Calculated properties

With HSE, we obtain for AlAsIn$_3$P$_2$Sb (space group P1, #1) (uniaxial strain ε = +2% along [010]) a calculated smallest direct gap of 1.117 eV, an energy relative to the unstrained cell of 2.098 meV/atom and a uniaxial stress, positive in tension of 1.273 GPa.
Calculations on CuZnScSe3 (space group Cm) with HSE yield a calculated smallest direct gap of 2.255 eV.
Calculations on CaGe$_2$Se$_4$Sr (space group P2/m, #10) ((001) biaxial strain, ε = +2.4%) with WC yield a calculated smallest direct gap of 1.181 eV.
With HISS, we obtain for Lu$_2$Ge$_2$O$_7$ (lutetium pyrogermanate) (space group C2/m, #12) a calculated smallest direct gap of 6.844 eV, a hole mass (harmonic mean over directions) of 2.369 m_e, a shear modulus (Hill average) of 60.51 GPa, a Young's modulus (Hill average) of 160.0 GPa, a Poisson's ratio (Hill average) of 0.322 and a longitudinal speed of sound in a polycrystal of 5.824 km/s.
With WC, we obtain for CCuNSe (space group P6$_3$mc, #186) (with the lattice vectors of CuCNS) a calculated smallest direct gap of 2.173 eV.
With HSE, we obtain for ordered Ge$_{0.75}$Si$_{0.25}$O$_2$ (space group Immm, #71) (with the lattice vectors of Sn$_3$SiO$_8$) a calculated smallest direct gap of 1.579 eV.
Calculations on BGaNP (space group P3m1, #156) (external pressure of 4 GPa) with GLLB-SC yield a calculated smallest direct gap of 0.925 eV.
Calculations on BeS (space group P42/mnm) with PBEsol+D3(BJ) yield a calculated smallest direct gap of 3.768 eV.
Calculations on MoO$_6$Zn$_3$ (space group R3, #146) ((0001) biaxial strain, ε = +2%) with HSE yield a calculated smallest direct gap of 3.440 eV.
With r²SCANh, we obtain for HfS$_3$ (hafnium trisulfide) (space group P2$_1$/m, #11) (+1.8% shear, axes [100] and [010]) a calculated smallest direct gap of 2.000 eV. Experimentally, HfS3 (monoclinic ZrSe3-type, P21/m) has a smallest direct gap of 2.3 eV (nanostructure, UV-vis-NIR absorption).
Calculations on wurtzite-stannite CdCu$_2$S$_4$Si (with the lattice vectors of MnCu$_2$SiS$_4$) with GGA-PBEsol yield a calculated smallest direct gap of 1.285 eV. In the lab, unstrained CdCu2S4Si (orthorhombic, Pmn21) shows a band gap of 2.45 eV.
Calculations on GePbSe$_2$Sn$_2$Te$_2$ (space group Pm, #6) ((001) biaxial strain, ε = +1.6%) with rVV10 yield a calculated smallest direct gap of 0.495 eV.
With GW (G0W0 from r²SCAN), we obtain for AgIn2AsS2 (space group I-4m2) a calculated smallest direct gap of 0.599 eV.
With DD-r²SCANH, we obtain for Zn2Ga2S5 (space group P-3m1) a calculated smallest direct gap of 2.595 eV.
Calculations on Ga5AlSb6 (space group C222) with HSE yield a calculated smallest direct gap of 0.941 eV and a hole mass (harmonic mean over directions) of 0.103 m_e.
Calculations on IBr (iodine monobromide) (space group P2$_1$/c, #14) (external pressure of 4 GPa) with HSE06+D3(BJ) yield a calculated smallest direct gap of 2.477 eV.
Calculations on CdZnSi2SbP3 (space group P1) (at 4 GPa) with RS-DDH yield a calculated smallest direct gap of 1.422 eV.
With B3LYP, we obtain for Ge$_2$Si$_3$Sn (space group I-4m2, #119) (uniaxial strain ε = -2.4% along [001]) a calculated smallest direct gap of 1.267 eV.
Calculations on double perovskite Sr2AlTaO6 (space group Fm-3m) (-1.2% uniaxial strain along [001]) with r²SCAN yield a calculated smallest direct gap of 4.133 eV.
Calculations on RbGeSbBr6 (space group P312) (+1% uniaxial strain along [0001]) with MS-B86bl yield a calculated smallest direct gap of 2.880 eV.
With HSE, we obtain for LiInTe$_2$ (lithium indium telluride) (space group P-3m1, #164) (+1.5% [11-20] uniaxial strain, lateral dimensions fixed) a calculated smallest direct gap of 1.510 eV, an energy relative to the unstrained cell of 1.244 meV/atom and a uniaxial stress, positive in tension of 0.969 GPa. Measurements on unstrained LiInTe2 (chalcopyrite, I-42d) find a band gap of 1.46 eV.
Calculations on Al$_2$Au$_2$SSe$_3$ (space group C2, #5) with HSE yield a calculated smallest direct gap of 3.020 eV.
Calculations on Ca$_2$Ga$_2$Se$_5$ (space group P-3m1, #164) with M06-SX yield a calculated smallest direct gap of 1.177 eV.
Calculations on Mg$_4$S$_3$Se$_2$Sn (space group Imm2, #44) with HSE yield a calculated smallest direct gap of 1.813 eV and a hole mass (harmonic mean over directions) of 0.267 m_e.